Simulation summary

crystal, symmetry, case, theory, volume per atom [Å³/atom], experimental value
iron hemiboride (Fe₂B), I4/mcm, -, SevenNet-0 (machine-learned potential), 9.0, volume 9.24 Å³/atom (diffraction)
Li2SnGeS4, Cm, -1% biaxial strain in the (100) plane, DFT (PBEsol), 20.4, -